Computed values

| crystal | space group | system | method | remark | result | experiment |
|---|---|---|---|---|---|---|
| AlPt3 | Pmmn | - | OFR2 | doubtful: it includes the strain energy of another functional's geometry | formation energy -0.6 eV atom⁻¹ | AlPt3 (P4/mbm): formation enthalpy = -280 kJ/mol, or -0.7255 eV/atom (quoted from the de Boer 1988 and Pretorius 1991 compilations) |
| Pd5Ti3 | P4/mmm | -1.2% strain applied along the [100] axis | PET-OMat-S (machine-learned potential) | - | strain energy 0.086 meV/atom; axial stress under uniaxial loading (tensile positive) -0.146 GPa | - |
| OPdS2Sr | Cmcm | - | r²SCAN | - | atomic volume 19 Å3/atom | - |
| Pr2O3 | P-3m1 | -2.4% biaxial strain in the (11-20) plane | MACE-MPA-0 (machine-learned potential) | - | strain energy 9.312 meV/atom; average in-plane stress (tensile positive) -3.962 GPa | - |
| Sn2NbSe3Te3 | P3m1 | - | rev-vdW-DF2 | - | density of states N(E) averaged over approximately EF ± 0.2 eV 0.595 states/eV per atom | - |
| 1T-Se2Sn | P-3m1 | - | r2SCAN+D3(BJ) | without LO-TO splitting | maximum zone-center phonon frequency (no LO-TO splitting) 251 cm^-1 | - |
| Co7Rh | P-6m2 | - | HISS | - | magnetization M 1.9 μB per atom | - |
| Hg2ZnS2Se | I4mm | on the lattice of Cd2ZnS2Se | HSE | - | computed electronic band gap 0.0 eV | - |
| NiSi | C2/m | - | optB88-vdW | - | density of states N(E) averaged over approximately EF ± 0.2 eV 0.321 states/eV per atom | - |
| Sc4FeZn3 | P4/mmm | - | GGA-PBEsol | - | bulk modulus B 92 GPa | - |
| Ti2Pd3Au4 | C2/m | - | HSE | - | atomic volume 16 Å3/atom | - |
| Fe2O3Pr2Se2 | I4/mmm | +1.5% (001) biaxial strain | GGA-PBEsol | - | computed electronic band gap 0.0 eV | - |
| UPt2Sn | P63/mmc | - | HSE | - | magnetization M 0.5 μB per atom | - |
| Si2TiW | Pmn21 | -1.2% (010) biaxial strain | PET-MAD-S 1.6 (machine-learned potential) | doubtful: it relaxed to a cell whose proportions differ from the given one's by over 8% | strain energy 4.352 meV/atom; average in-plane stress (tensile positive) -3.961 GPa | - |
| C7H3ClN2O2 | P-1 | at p = 4.5 GPa | r2SCAN+D3(BJ) | doubtful | CBM effective mass 4.21 mₑ | - |
| ordered Ta0.5Nb0.5I3Br | C2 | - | PET-OMAD-S+D3(BJ) (machine-learned potential) | - | atomic volume 30 Å3/atom | - |